First-principles data

At the ωB97M-V//ωB97X-D3(BJ) level, gaseous ZrBr2⁻ (anion of: zirconium dibromide) (remark: a ground state's spin is unsure) shows a ground state multiplicity M of 2.
According to r2SCAN-D4//ωB97X-D3(BJ), the gas-phase EI fragmentation pathway WO(OH)₂ + e⁻ → [WO(OH)]⁺ + OH + 2e⁻ (remark: not checked against measurements) has a reaction threshold energy from thermochemistry at 0 K of 13.20 eV.
At the r²SCAN level, an O atom (bonded to 2 In, 1 Ga and 1 Zn; 3.99 Å from the defect) at an O vacancy (charge 0; the missing O was bonded to 1 In, 1 Ga and 2 Zn; nearest metals Ga at 1.5 Å, Zn at 1.7 Å, In at 2.3 Å, Zn at 2.6 Å and Zn at 3.3 Å) in InGaZnO₄ in the amorphous state (remark: not checked against measurements; a learned potential made the glass; with the core hole its sign may differ) shows an initial-state O 1s core-level binding energy shift relative to the O average in the defect-free film of 0.26 eV and a change in the atom's initial-state O 1s binding energy on introducing the defect of 0.01 eV.
According to r2SCAN+rVV10, the reaction Al(Me2amd)* + 2 F* → Al vacancy + AlF2(Me2amd)(g) (Me2amd = N,N'-dimethylacetamidinate) at a top Al atom (originally bonded to 5 F) on α-AlF₃(01-12), five-coordinated site (1.92 nm² surface cell) (remark: not checked against measurements) has an E_des of the etch product of 6.27 eV.
According to PBEsol on r2SCAN geometries, an extra Al atom in amorphous TiB2 (relaxed from the largest voids, mean over sites) (remark: not checked against measurements; a learned potential made the glass; the glass settled further at some sites) has an incorporation energy with respect to bulk Al of -0.31 eV.
At the r2SCAN+rVV10 level, Sb_3 on low-temperature (α) cristobalite SiO₂(101), 4.9 F·nm⁻² (most stable configuration found, no reaction with the surface) (remark: this method missed its lab check) shows a cluster binding energy per atom vs. separated adatoms on the surface (positive = bound) of 1.69 eV, a reaction energy for cluster(N) → cluster(N−1) + isolated adatom, all adsorbed of 2.31 eV and a cohesive energy per atom of the adsorbed cluster, including its bonding to the surface, vs. free atoms (positive = bound) of 1.86 eV.
At the ωB97M-V//r2SCAN+rVV10 level, the reaction Zn(SCH3)2* → Zn vacancy + Zn(SCH3)2(g) at a top Zn atom (originally bonded to 4 F and 1 O) on fluorinated wz-ZnO(10-10), 11.9 F nm⁻² (1.34 nm² surface cell) (remark: not checked against measurements; the surface is metastable, as it has a lower form) shows an E_des of the etch product of 3.11 eV.
Measurements on Li2AuGe (F-43m) find a = 6.17 Å (diffraction). At the r²SCAN level, Li₂AuGe (#216) shows a unit-cell parameter a of 6.176 angstrom.
According to HSE06-D3(BJ)//r2SCAN+rVV10, the etch step F2(g) → F (on a further Si) + F (on a further Si and its neighbour Si), with the surface's Si-Si parted (the first reaction of F2 near the C-Si dimer bond of (*Si)2(*SiF)CF; C in place of the reacting Si atom) on fluorine-passivated Si(100)-2×1 surface with one fluorine atom on each dimer atom (1.18 nm² surface cell) (remark: not checked against measurements) has an E_ads = E(surface + reactant) − E(surface) − E(reactant) of -0.06 eV and a reaction energy ΔEr (product relative to isolated reactants) of -5.78 eV.
According to ωB97M-V with measured sublimation enthalpies, the reaction 1/2 [Cu(iPr-amd)]2(g) → Cu(s) + 4/3 CH3CCH(g) + C2H2(g) + 2 HCN(g) + 23/6 H2(g) (iPr-amd: N,N'-diisopropylacetamidinate) (remark: this method missed its lab check) has a reaction enthalpy at 298 K of 8.74 eV.
According to r2SCAN+rVV10, the reaction N2H4(g) → N2H3* + H* (dissociative adsorption; N2H3 goes to the Ga adatom and H to the N rest atom) at an adatom and the nearest rest atom (bare Ga and bare N) on GaN(000-1)-(2×2)-Ga_ad, clean surface (1.05 nm² surface cell) has a Bader partial charge of the reacting gallium atom at the transition state of 1.53 e and a Bader partial charge of the reacting hydrogen atom at the transition state of 0.49 e.
According to PBEsol, diffusion of the Al self-interstitial in bulk CsCl-type RhAl (remark: not checked against measurements) has a migration energy (Em) of 0.19 eV.